With r2SCAN+U, we obtain for monoclinic double perovskite Lu2NiMnO6 a theoretical band gap of 2.16 eV. Experimentally, it has a band gap of 1.56 eV (UV-visible absorption). With r2SCAN+rVV10, we obtain for cubic Pr12Ni6Cd in Im-3, No. 204 (remark: 4f levels left out) a theoretical band gap of 0.00 eV. With HSE06, we obtain for monoclinic CsCuHfTe3 in P21/m, No. 11 a theoretical band gap of 0.62 eV. With HSE06, we obtain for stannite Cu2CdSiTe4 a theoretical band gap of 1.28 eV. Calculations on Ag2Cd3Cl8 in R-3m with r2SCAN+rVV10 yield a theoretical band gap of 2.72 eV. With r2SCAN0, we obtain for Sc11Ga20TcO48 in F222 a theoretical band gap of 4.49 eV. With HSE06, we obtain for orthorhombic Ni2Si in Pnma, No. 62 a theoretical band gap of 0.00 eV. In the lab, it shows a band gap of 0 eV (metallic, no gap). Calculations on monoclinic Mg8In7WF40 in C2, No. 5 with HSE06 yield a theoretical band gap of 1.84 eV. With r2SCAN+rVV10, we obtain for tetragonal Ti4ON4 in I4/m, No. 87 a theoretical band gap of 0.00 eV. With G0W0 with spin-orbit coupling, we obtain for orthorhombic BaZn2O3 in Cmc21, No. 36 a theoretical band gap of 4.01 eV. With r2SCAN+rVV10, we obtain for hexagonal CsMgBr3 in P63/mmc, No. 194 a theoretical band gap of 4.96 eV. Calculations on monoclinic Ba2Cu2HfSe5 in C2/m, No. 12 with HSE06 yield a theoretical band gap of 0.75 eV. With TASK, we obtain for CaLaMgTaO6 in Pc a theoretical band gap of 5.33 eV. Calculations on tetragonal NaZnP in P4/nmm, No. 129 with HSE06 yield a theoretical band gap of 1.77 eV. Calculations on LiIn5Te8 in P-42m with G0W0 with spin-orbit coupling yield a theoretical band gap of 1.42 eV. Calculations on rhombohedral InGaO2 in R32, No. 155 with HSE06 yield a theoretical band gap of 1.23 eV. With r2SCAN0, we obtain for tetragonal Hf7Sn8RuF48 in I4/mmm, No. 139 a theoretical band gap of 3.83 eV. Calculations on monoclinic CuV2Te4 in Pm, No. 6 with r2SCAN+rVV10 yield a theoretical band gap of 0.00 eV. With r2SCAN+rVV10, we obtain for triclinic NaGeTe2 in P-1, No. 2 a theoretical band gap of 0.77 eV. Calculations on triclinic Bi7V8ReO32 in P1, No. 1 with r²SCAN yield a theoretical band gap of 0.68 eV. With r²SCAN, we obtain for CuPdO2 in Pmmm a theoretical band gap of 0.00 eV. Calculations on ScFe2SiC in Cmcm with r²SCAN yield a theoretical band gap of 0.00 eV. With HSE06, we obtain for cubic Ba8Sr8Ca7ZnMo8O48 in F-43m, No. 216 a theoretical band gap of 3.41 eV. With r²SCAN, we obtain for Sr4LaO(BO3)3 in Cm a theoretical band gap of 4.62 eV.